We ran r2SCAN on trigonal CAS2 (P-3) and found that its calculated smallest direct gap is 5.728 eV. When monoclinic Rb3Ag2AuCl6 (C2/m) (cell parameters taken from K3Ag2AuCl6) is calculated with r2SCAN, the calculated smallest direct gap is 4.025 eV. When monoclinic Na2YSbTe4 (P2/m) is calculated with revPBE0, the calculated smallest direct gap is 2.376 eV. We ran GW (G₀W₀@HSE06) on tetragonal silicon ditelluride (I-42d) and found that its calculated smallest direct gap is 2.635 eV. We ran HISS on BeCa2O3 (Imm2) and found that its calculated smallest direct gap is 5.132 eV. When tetragonal Ca4Se3Te (I4/mmm) is calculated with HSE06, the calculated smallest direct gap is 2.798 eV. When orthorhombic ScInCdSe3 (Cmcm) (cell parameters taken from ScInZnSe3) is calculated with r²SCAN0, the calculated smallest direct gap is 3.025 eV. We ran r2SCAN on wurtzite cadmium monosulfide (P = 1.5 GPa) and found that its calculated smallest direct gap is 1.677 eV. Experimentally, CdS (wurtzite, P63mc) at ambient pressure has a band gap of 2.42 eV (at Γ). We ran HISS on rhombohedral Ga4AlAs3Sb2 (R3m) ((10-10) plane strained biaxially by +1.2%) and found that its calculated smallest direct gap is 0.615 eV, its elastic strain energy is 3.417 meV atom⁻¹ and its half-trace of the in-plane stress tensor (compression negative) is 1.860 GPa. When rhombohedral CdTiN2 (R-3m) is calculated with HSE06, the calculated smallest direct gap is 2.228 eV and the hole conductivity effective mass (directional harmonic mean) is 0.345 mₑ. When triclinic H2ScBr5 (P1) is calculated with DD-r²SCANH, the calculated smallest direct gap is 5.370 eV. When rhombohedral thorium nitride fluoride (R-3m) ((0001) plane strained biaxially by +2.25%) is calculated with optPBE-vdW, the calculated smallest direct gap is 2.324 eV. As measured, unstrained ThNF (R-3m) has a band gap of 3.0 eV (approximate experimental value). We ran GLLB-SC on half-Heusler TaRhSn ((001) plane strained biaxially by +4.5%) and found that its calculated smallest direct gap is 1.321 eV. We ran HSE06 on rhombohedral In5Al2P4As3 (R3m) ((0001) plane strained biaxially by +0.8%) and found that its calculated smallest direct gap is 1.262 eV, its elastic strain energy is 1.469 meV atom⁻¹ and its half-trace of the in-plane stress tensor (compression negative) is 1.153 GPa. We ran HSE06 on hexagonal zirconium(IV) silicate (P63mc) and found that its calculated smallest direct gap is 6.408 eV. When trigonal HgZn3S4 (P3m1) is calculated with PBEsol, the calculated smallest direct gap is 0.840 eV. We ran DD-PBE0 on Na2InAlSeS3 (P1) and found that its calculated smallest direct gap is 4.139 eV. When rhombohedral Ga2Al3N5 (R3m) (-3.6% equibiaxial strain in (0001), other strain components zero) is calculated with GW (G₀W₀@r²SCAN), the calculated smallest direct gap is 4.922 eV. Experiment gives Al0.6Ga0.4N (alloy, wurtzite, P63mc) a band gap of 4.72 eV (film, 295 K, optical transmission). When AlPO3Se (P1) is calculated with r2SCAN, the calculated smallest direct gap is 4.279 eV. When monoclinic AlInGaBAs4 (Pm) (P = 3 GPa) is calculated with PBEsol, the calculated smallest direct gap is 0.366 eV. We ran HSE06 on orthorhombic Ti2N2O (Cmc21) and found that its calculated smallest direct gap is 3.304 eV. When monoclinic RbNaNb2O6 (Pm) (cell parameters taken from KNaNb2O6) is calculated with TPSSh, the calculated smallest direct gap is 3.279 eV. We ran HSE06 on monoclinic MgZnO2 (C2/m) and found that its calculated smallest direct gap is 4.263 eV. In the lab, MgZnO2 (alloy, P63mc) shows a band gap of 4.5 eV (film). We ran vdW-DF-cx on Ba4PI4Br (C2/m) (+1.6% biaxial strain in the (100) plane) and found that its calculated smallest direct gap is 2.045 eV.